First-principles data

Ag3 Bi1 In1 Sn1 [R3] by r2SCAN meta-GGA (remark: doubtful) => electronic DOS in a window of about ±0.2 eV centered on the Fermi energy 0.285 states/eV per atom
TiVN2 [R-3m], -2.4% uniaxial strain along [11-20] by r2SCAN meta-GGA => electronic DOS in a window of about ±0.2 eV centered on the Fermi energy 0.524 states/eV per atom, mean magnitude of the group velocity on the Fermi surface 4.845 10⁵ m/s, strain energy 8.278 meV/atom, stress along the uniaxial loading direction (positive for tension) -11.91 GPa
Co2 Ge3 Hf3 V1 [Amm2] by DFT-LDA => electronic DOS in a window of about ±0.2 eV centered on the Fermi energy 0.830 states/eV per atom
Ge1 In1 P1 [P3m1] by r2SCAN+D3(BJ) => electronic DOS in a window of about ±0.2 eV centered on the Fermi energy 0.290 states/eV per atom, mean magnitude of the group velocity on the Fermi surface 10.04 10⁵ m/s
FeAu [P4/mmm] by GGA-PBEsol => electronic DOS in a window of about ±0.2 eV centered on the Fermi energy 0.936 states/eV per atom, mean magnitude of the group velocity on the Fermi surface 3.304 10⁵ m/s, spin polarization near the Fermi level -72.10 %, GH 54.89 GPa, E_Hill 149.1 GPa, elastic stiffness c11 241.0 GPa
Au1 Ca2 Pt1 [Amm2], +2.4% axial strain in the [100] direction by WC => electronic DOS in a window of about ±0.2 eV centered on the Fermi energy 0.355 states/eV per atom, mean magnitude of the group velocity on the Fermi surface 6.762 10⁵ m/s
Fe1 Ge2 Mn1 [P4/mmm], ε_biax = -0.75% in the (100) plane by DFT-LDA => electronic DOS in a window of about ±0.2 eV centered on the Fermi energy 0.942 states/eV per atom, mean magnitude of the group velocity on the Fermi surface 2.717 10⁵ m/s, max. atomic spin moment ms 0.000 μB
Cs1 F6 Pt1 [R3̄m], -1% axial strain in the [11̄00] direction by r2SCAN meta-GGA => electronic DOS in a window of about ±0.2 eV centered on the Fermi energy 1.657 states/eV per atom, stress along the uniaxial loading direction (positive for tension) -0.300 GPa
ordered CGe₀.₅Si₀.₅ [R3m] by GFN1-xTB (tight binding) => electronic DOS in a window of about ±0.2 eV centered on the Fermi energy 0.297 states/eV per atom
Mo6 Ta1 [I4/mmm] by HSE06 hybrid DFT => electronic DOS in a window of about ±0.2 eV centered on the Fermi energy 0.293 states/eV per atom
MnSn [C2/m] by GGA-PBEsol => electronic DOS in a window of about ±0.2 eV centered on the Fermi energy 0.648 states/eV per atom, spin polarization near the Fermi level -37.12 %, GH 65.70 GPa, E_Hill 163.4 GPa, max. atomic spin moment ms 2.572 μB, ν_VRH 0.244
Fe3 Zn1 [Fm3̄m] by GGA-PBEsol => electronic DOS in a window of about ±0.2 eV centered on the Fermi energy 1.044 states/eV per atom, mean magnitude of the group velocity on the Fermi surface 1.983 10⁵ m/s, spin polarization near the Fermi level -59.23 %, max. atomic spin moment ms 2.277 μB
AuNi2InSn4 [P-3m1] by r2SCAN meta-GGA => electronic DOS in a window of about ±0.2 eV centered on the Fermi energy 0.396 states/eV per atom
Al2 Ca2 Li5 [P4/mmm] by optB88-vdW (remark: doubtful) => electronic DOS in a window of about ±0.2 eV centered on the Fermi energy 0.513 states/eV per atom
SrRh2S6 [P-31m] by HISS => electronic DOS in a window of about ±0.2 eV centered on the Fermi energy 0.360 states/eV per atom
molybdic anhydride [P6/mmm] by GGA-PBEsol => electronic DOS in a window of about ±0.2 eV centered on the Fermi energy 0.166 states/eV per atom, mean magnitude of the group velocity on the Fermi surface 6.365 10⁵ m/s
Al5NAs2Sb2 [R3m] by GGA-PBEsol => electronic DOS in a window of about ±0.2 eV centered on the Fermi energy 0.130 states/eV per atom
WCo4Al3 [I4/mmm] by TM => electronic DOS in a window of about ±0.2 eV centered on the Fermi energy 0.297 states/eV per atom, spin polarization near the Fermi level 89.35 %, max. atomic spin moment ms 0.814 μB
Ag2 Bi3 Cu1 [P3m1] by r2SCAN meta-GGA => electronic DOS in a window of about ±0.2 eV centered on the Fermi energy 0.333 states/eV per atom
UGeS [I4/mmm] by r2SCAN meta-GGA => electronic DOS in a window of about ±0.2 eV centered on the Fermi energy 1.015 states/eV per atom, spin polarization near the Fermi level 85.39 %, max. atomic spin moment ms 2.151 μB; vs experiment: UGeS (P4/nmm): ordered moment = 1.26 μB (for U, 4 K, neutron powder diffraction)
As2 B1 In3 N2 [Cm] by vdW-DF-cx => electronic DOS in a window of about ±0.2 eV centered on the Fermi energy 0.095 states/eV per atom
Cr1 Cu3 [Pmmn] by r2SCAN meta-GGA => electronic DOS in a window of about ±0.2 eV centered on the Fermi energy 0.434 states/eV per atom, max. atomic spin moment ms 3.610 μB
Ba1 Cu2 In1 S1 Se3 [Cm], -3% axial strain in the [010] direction by r2SCAN meta-GGA => electronic DOS in a window of about ±0.2 eV centered on the Fermi energy 0.406 states/eV per atom, strain energy 4.809 meV/atom, stress along the uniaxial loading direction (positive for tension) -1.964 GPa
Co1 In1 Ru1 V1 [P4mm] by r2SCAN meta-GGA => electronic DOS in a window of about ±0.2 eV centered on the Fermi energy 0.550 states/eV per atom, mean magnitude of the group velocity on the Fermi surface 2.063 10⁵ m/s, spin polarization near the Fermi level 79.88 %, GH 89.00 GPa, E_Hill 229.0 GPa, elastic stiffness c11 306.3 GPa
Al1 Nb4 [Fmmm], +1.5% uniaxial deformation along [001], cell otherwise fixed by GGA-PBEsol => electronic DOS in a window of about ±0.2 eV centered on the Fermi energy 0.973 states/eV per atom, strain energy 2.799 meV/atom, stress along the uniaxial loading direction (positive for tension) 3.614 GPa
Nb4 Ta5 [Fmmm], -2.25% uniaxial deformation along [010], cell otherwise fixed by GGA-PBEsol => electronic DOS in a window of about ±0.2 eV centered on the Fermi energy 1.361 states/eV per atom, strain energy 7.979 meV/atom, stress along the uniaxial loading direction (positive for tension) -6.780 GPa
Au1 Ca1 Sb1 [P6₃mc], under biaxial strain of +2.4% in the (101̄0) plane, other dimensions fixed by r2SCAN-L (remark: doubtful: the average over energy may be far from the value at the Fermi level itself, and can even change the other way) => electronic DOS in a window of about ±0.2 eV centered on the Fermi energy 0.039 states/eV per atom
cubic Laves phase YCo₂ [Fd3̄m] by PBEsol+SOC => electronic DOS in a window of about ±0.2 eV centered on the Fermi energy 1.325 states/eV per atom, max. atomic spin moment ms 0.978 μB, maximum magnitude of the site-projected orbital moment 0.088 μB
Cd2 Ni3 Pt3 [Pmmm], ferromagnetic by r2SCAN meta-GGA => electronic DOS in a window of about ±0.2 eV centered on the Fermi energy 0.658 states/eV per atom, spin polarization near the Fermi level -47.54 %, max. atomic spin moment ms 0.764 μB
Zr3S4Te2 [C2/m] by EV93 => electronic DOS in a window of about ±0.2 eV centered on the Fermi energy 0.149 states/eV per atom
Ir3 Pb2 Sc2 [R3m] by GGA-PBEsol => electronic DOS in a window of about ±0.2 eV centered on the Fermi energy 0.356 states/eV per atom
η-AuSn₄ [Ccce], sheared by +1.8% between the [001] and [100] axes by revTPSS => electronic DOS in a window of about ±0.2 eV centered on the Fermi energy 0.447 states/eV per atom